According to PBE+D3(BJ), wurtzite CdSe (-0.8% biaxial strain in the (11-20) plane) (remark: without LO-TO splitting) has a highest zone-center phonon frequency of 189 cm-1.
At the SCAN level, inverse perovskite AuRb3O shows a shear modulus (Hill average) of 10.57 GPa, a Young's modulus (Hill average) of 26.76 GPa, an elastic constant C11 of 43.01 GPa, an elastic constant C12 of 7.01 GPa and an elastic constant C44 of 7.29 GPa.
According to GGA-PBEsol, L10 FePd (P4/mmm) has a longitudinal speed of sound in a polycrystal of 5.559 km/s, a transverse speed of sound in a polycrystal of 2.959 km/s and an elastic Debye temperature of 416.9 K.
At the GGA-PBEsol level, tetragonal Mn2Na2CS (P4mm) shows a volume of 18 Å³/atom.
At the rev-vdW-DF2 level, beta-Ti shows a density of states within about 0.2 eV of the Fermi level of 2.191 states/eV per atom, a mean Fermi velocity of 3.082 10⁵ m/s and an energy relative to the hcp structure of 100.4 meV/atom.
According to rVV10, orthorhombic SnGeS2 (Pmc21) (remark: without LO-TO splitting) has a highest zone-center phonon frequency of 295 cm-1.
According to GGA-PBEsol, ilmenite-type SnMgO3 (R-3) (-1.5% biaxial strain in the (0001) plane) has a mean electron effective mass of 0.30 m_e.
At the r²SCAN level, AgSn3 (Cmmm) shows a formation energy of 0.2 eV/atom.
At the LAK level, monoclinic Ni3Pt2Co3 (Pm) (remark: doubtful: it includes the strain energy of another functional's geometry) shows a formation energy of 0.0 eV/atom.
At the GGA-PBE level, rhombohedral Zn5Cd2STe6 (R3m) shows a lattice constant a of 4.386 Å, a lattice constant c of 75.59 Å, a density of 5.338 g/cm³ and a mean distance to the nearest neighbour of 2.646 Å.
According to GGA-PBEsol, an atomically thin sheet of ZrTe2 (-0.75% biaxial strain in its plane) has a lowest optical phonon at the zone centre (negative if imaginary) of 97.20 cm⁻¹.
At the r2SCAN+SOC level, SnSSe (P-3m1) (on the lattice of MoSSe) shows a computed band gap of 0.0 eV. When SnSSe (alloy, P-3m1) is measured, the band gap is 1.59 eV (nanostructure, diffuse reflectance).
According to PET-OMat-S (machine-learned potential), orthorhombic NbMo2Ge6 (C222) (remark: without LO-TO splitting) has a highest zone-center phonon frequency of 260 cm-1.
According to PET-OMat-S (machine-learned potential), Co2Ni2SiGe (P3m1) has a bulk modulus of 199 GPa.
At the GGA-PBEsol level, orthorhombic GeSiO4 (Cmmm) (-1% uniaxial strain along [100]) shows a computed band gap of 3.1 eV.
According to GGA-PBEsol, RuCuAl12 (Amm2) has a volume of 16 Å³/atom.